Computed values

compound	space group	theory	result	experimental value
D019 lanthanum trialuminide	-	vdW-DF-cx	lattice parameter along the a axis 6.635 Å; cell parameter along the c axis 4.598 Å	a = 6.667, c = 4.616 Å (Ni3Sn type, X-ray powder diffraction)
magnesium chromite	Cmcm	DFT-PBE	atomic volume 9 A^3/atom	MgCr2O4 (Fd-3m): volume 10.33 Å³/atom (diffraction)